Ca2Pd3 (Immm) by HSE06 => near-Fermi-level density of states (DOS, window half-width ≈ 0.2 eV) 0.281 states/eV per atom
Zr2WMo3N6 (P312) by r²SCAN+SOC => theoretical energy gap 0.00 eV
CdPt4 (R-3m, #166) by PET-OMAD-S (machine-learned potential) => V/N 15.6 Å³ per atom
AgSc5S8 (F-43m, #216) by r2SCAN => theoretical energy gap 1.70 eV
CrTiAg2S4 (P2/m, #10) by PBEsol => near-Fermi-level density of states (DOS, window half-width ≈ 0.2 eV) 0.279 states/eV per atom, near-EF spin polarization -48.24 %, GH 26.08 GPa, Hill-averaged Young's modulus 70.08 GPa, largest single-site spin moment (m_max) 2.199 μB, isotropic Poisson ratio (VRH) 0.344
Al3Ga2CuMg3 (P-62m, #189) by SevenNet-0 (machine-learned potential) => c44 12.54 GPa, isotropic Poisson ratio (VRH) 0.399, longitudinal sound velocity vl (polycrystalline) 4.716 km s⁻¹, transverse acoustic velocity vT in polycrystalline form 1.937 km s⁻¹, Debye temperature derived from elastic moduli 248.7 K
ZrKRbF6 (P312, #149) by PET-MAD-S 1.6 (machine-learned potential) (remark: without LO-TO splitting) => highest phonon wavenumber at q = 0 (without LO–TO splitting) 558 cm⁻¹
ZnHg2Cd2Se5 (Cm, #8), -1.5% biaxial strain in the (001) plane by Stillinger-Weber (force field) (remark: without LO-TO splitting) => highest phonon wavenumber at q = 0 (without LO–TO splitting) 309 cm⁻¹
Al6TaV (P4/mmm, #123) by PBEsol => V/N 15.0 Å³ per atom
Al4AuAgCa6 (I4/mmm, #139) by r2SCAN => lowest zone-centre optic mode frequency (negative when imaginary) -40.49 cm⁻¹
Cu3AsS4 (P-43m, #215) by HSE12 (remark: doubtful) => theoretical energy gap 0.56 eV; vs lab value: Cu3AsS4 (Pmn21): band gap 1.36 eV
zircon-type CrCaO4 by rMS-RPBEl => V/N 14.7 Å³ per atom; vs lab value: volume 13.89 Å³/atom (diffraction)
NiWTi2 (Fm-3m, #225), +0.5% uniaxial strain along [001] by EAM (force field) (remark: without LO-TO splitting) => highest phonon wavenumber at q = 0 (without LO–TO splitting) 248 cm⁻¹
SO2 (Aea2), at 3 GPa by r²SCAN+D3(BJ) (remark: without LO-TO splitting) => highest phonon wavenumber at q = 0 (without LO–TO splitting) 1311 cm⁻¹; vs lab value: SO2 (Aea2) at ambient pressure: highest zone-centre phonon 1322 cm⁻¹ (infrared absorption)
Ga2Te5 (I4/m, #87) by r2SCAN => cell length a 8.148 Å, lattice constant c 6.919 Å, calculated density 5.620 g/cm3, ⟨dNN⟩ 2.707 Å, minimum first-shell distance around Ga 2.651 Å, longest center-to-vertex distance in the Ga coordination polyhedron 2.651 Å; vs lab value: a = 7.913, c = 6.848 Å (tetragonal), density 5.85 g/cm³ (tetragonal, single crystal, directly measured density)
Pt4HfYSi2 (P-6m2, #187) by PBEsol => lowest zone-centre optic mode frequency (negative when imaginary) 70.40 cm⁻¹, phonon-limited in-plane resistivity ρab at room temperature 8.303 μΩ cm, c-axis electron-phonon resistivity at room temperature 101.9 μΩ cm, λ 0.161, average distance an electron travels between collisions at room temperature 23.16 nm
MgZn5S6 (C2/m, #12) by r2SCAN => ΔHf -0.85 eV per atom
RhNb (P4/mmm, #123) by PET-OMat-S (machine-learned potential) => lowest zone-centre optic mode frequency (negative when imaginary) 143.3 cm⁻¹
GaAlIn2S6 (P1, #1) by PBEsol => conduction-band effective mass 0.23 m₀
Pt3Ti2 (C2/m, #12) by PBEsol => ΔHf -0.92 eV per atom
Rh2NbMg (P4/mmm, #123) by TM => V/N 15.3 Å³ per atom
TiLi2N2 (P-3m1, #164), +1.2% uniaxial strain along [1-100] by LDA+U (remark: without LO-TO splitting) => highest phonon wavenumber at q = 0 (without LO–TO splitting) 694 cm⁻¹
Zn2HgCd5Se8 (P3m1, #156) by AM05 (remark: doubtful: the gap is so narrow that the bands may be inverted) => conduction-band effective mass 0.04 m₀
PbLi2GeS3Se (Cm, #8), +2% biaxial strain in the (010) plane by LDA => strain energy per atom 4.005 meV per atom, mean biaxial stress (tension positive) 1.512 GPa
Al3GaN4 (P3m1, #156), +2.4% uniaxial strain along [0001] by PBEsol => theoretical energy gap 3.05 eV; vs lab value: Al3GaN4 (alloy, P63mc): band gap 5.2 eV (film, doped, 295 K, photoluminescence)
AlLuLa2O6 (R-3, #148) by r2SCAN => highest Gamma-point phonon wavenumber of the calculated cell 710.2 cm⁻¹
BiNbTi2 (P4/mmm, #123) by PBEsol => Debye temperature derived from elastic moduli 335.6 K
Fr2SnCl4 (I4/mmm) by PBEsol => hole effective mass (harmonic mean over directions) 0.195 m₀, GH 7.08 GPa, Hill-averaged Young's modulus 18.90 GPa, c11 42.41 GPa, c12 5.56 GPa
SiGe (Iba2, #45) by HISS => V/N 19.2 Å³ per atom
cubic HfCaF6 by HSE06+BSE => exciton binding energy (lowest direct state) 3.522 eV, E_opt (first bright exciton) 6.792 eV, 589 nm refractive index with excitonic contributions included 1.466
AlGa2BAs4 (P3m1, #156) by HSE06 => c13 35.72 GPa, c33 203.8 GPa, c44 43.25 GPa, isotropic Poisson ratio (VRH) 0.238, theoretical Vickers hardness (Hv, empirical model) 7.833 GPa, longitudinal sound velocity vl (polycrystalline) 5.598 km s⁻¹
AlInZnS4 (I-4, #82) by HSE06+BSE => 589 nm refractive index with excitonic contributions included 2.551